NaBaLaWO6 (F-43m) was studied in MS1, where its calculated minimum direct band gap equals 2.828 eV.
Within MS-PBEl, In2Ga2Sb3As (P3m1) (-3% biaxial strain in the (0001) plane) is found to have a V/N of 29.5 A^3/atom.
Within HSE06 hybrid DFT, Rb2HfBr4I2 (C2/m) is found to have a formation energy from the elements of -1.72 eV/atom.
Within DFT (PBEsol), the Nb-Mo-Pt-Ru compound NbMo4Pt2Ru (P-4m2, No. 115) is found to have a N(E) within ~0.2 eV of E_F of 0.893 states/eV per atom, a Voigt–Reuss–Hill shear modulus of 88.30 GPa, a Young's modulus E in the Hill approximation of 238.2 GPa, an elastic constant C11 of 469.4 GPa, an elastic constant C12 of 142.7 GPa and an elastic constant C13 of 163.7 GPa.
Within r2SCAN meta-GGA, La2C (P4/mmm) is found to have a N(E) within ~0.2 eV of E_F of 0.720 states/eV per atom, a mean magnitude of the group velocity on the Fermi surface of 3.617 10⁵ m/s, a free-carrier plasma energy averaged over all directions of 3.262 eV, a bare in-plane plasma frequency ω_p,ab of 3.151 eV, a ħω_p,c of 3.474 eV and a directionally averaged resistivity–mean free path product of 18.32 10⁻¹⁶ Ω m².
Within PET-OMAD-S (machine-learned potential), Y2C (yttrium carbide) (P-3m1, No. 164) is found to have a V/N of 22.7 A^3/atom. In experiments on Y2C (R-3m), the volume is 22.71 Å³/atom (diffraction).
Within PET-MAD-S 1.6 (machine-learned potential), Li8PoTe3 (Pm-3m, No. 221) is found to have a transverse elastic wave velocity in the polycrystal of 2.166 km/s and a θ_D from elastic constants of 249.3 K.
Sr5Te2S2Se (C2/m, No. 12) was studied in SevenNet-0 (machine-learned potential), where its bulk modulus equals 38 GPa.
BeMn3O6 (R3) was studied in LDA+U, where its net magnetization equals 0.10 μB/atom.
Within HISS, B4N2PAs (P3m1) (at 12 GPa) (remark: doubtful) is found to have a calculated band gap E_g of 0.27 eV.
Within HSE06 hybrid DFT, Sn3SiGe4 (Cm, No. 8) (under uniaxial strain of -3% in the [001] direction) is found to have a calculated band gap E_g of 0.00 eV.
wurtzite ZnS (strained +2.25% in shear between [1-100] and [0001]) was studied in HSE06 hybrid DFT (remark: without LO-TO splitting), where its maximum zone-center phonon frequency (no LO-TO splitting) equals 334 cm^-1. In the lab, unstrained ZnS (F-43m) shows a highest zone-centre phonon of 277 cm⁻¹ (Raman scattering at room temperature).
Mg3N2 (magnesium nitride) (P6_3/mmc, No. 194) (+1% (0001) biaxial strain) was studied in DFT (PBEsol) (remark: doubtful), where its c-axis lattice thermal conductivity at 300 K equals 12.64 W/(m K).
Ga4P2AsSb (P-4m2, No. 115) (cell parameters taken from In4P2AsSb) was studied in MGGAC, where its calculated minimum direct band gap equals 0.349 eV.
Within DFT (PBEsol), ilmenite-type MgGeO3 (R-3, No. 148) is found to have an a-axis lattice constant of 4.962 Å, a length of lattice vector c of 13.76 Å, a ρ_calc of 4.923 g/cm3, a nearest-neighbor distance averaged over all atoms of 1.902 Å and an average distance d_avg from Ge to the 6 nearest atoms of 1.916 Å. Experiment gives MgGeO3 (R-3) a = 4.938, c = 13.743 Å (diffraction) and a density of 4.97 g/cm³ (ilmenite).
Cd5ZnSSe5 (R3, No. 146) (-0.5% (0001) biaxial strain) was studied in PET-OMAD-S (machine-learned potential), where its ΔE vs. the undeformed cell equals 0.395 meV/atom and its ⟨σ_∥⟩ (tension positive) equals -0.460 GPa.
Within r2SCAN meta-GGA, tetragonal BaO2 (under uniaxial strain of +0.75% in the [110] direction) (remark: without LO-TO splitting) is found to have a maximum zone-center phonon frequency (no LO-TO splitting) of 911 cm^-1. As measured, unstrained BaO2 (I4/mmm) has a highest zone-centre phonon of 843 cm⁻¹ (powder, Raman).
SrPdF6 (strontium palladium fluoride) (Fm-3m, No. 225) was studied in HSEsol (remark: without LO-TO splitting), where its maximum zone-center phonon frequency (no LO-TO splitting) equals 653 cm^-1.
the Ti-Cu-In compound TiCu3In4 (P4/mmm, No. 123) was studied in DFT (PBEsol), where its N(E) within ~0.2 eV of E_F equals 0.519 states/eV per atom, its Voigt–Reuss–Hill shear modulus equals 31.64 GPa, its Young's modulus E in the Hill approximation equals 85.91 GPa, its elastic constant C11 equals 158.4 GPa, its elastic constant C12 equals 59.16 GPa and its elastic constant C13 equals 87.48 GPa.
BeZn3S4 (beryllium zinc sulfide) (P-43m, No. 215) was studied in DFT (PBEsol), where its lowest zone-center optical phonon frequency (negative if imaginary) equals 92.35 cm^-1, its ε_∞ (isotropic average) equals 5.907, its mean long-wavelength refractive index equals 2.430 and its birefringence (n_e − n_o) equals 0.000.
Within AM05, Fe6Sn3SiGe2 (Immm) is found to have a calculated band gap E_g of 0.00 eV.
In2Al2AsSb3 (Pmm2, No. 25) was studied in PET-OMat-S (machine-learned potential), where its θ_D from elastic constants equals 234.5 K.
Within r2SCAN meta-GGA, InGa3NAs3 (Cm) is found to have an average Ga nearest-neighbor distance of 2.185 Å and an average In nearest-neighbor distance of 2.177 Å.
Sr2TaNbF14 (strontium tantalum niobium fluoride) (Pm, No. 6) (+1.5% (001) biaxial strain, out-of-plane dimension fixed) was studied in r2SCAN meta-GGA, where its static dielectric constant κ equals 9.3.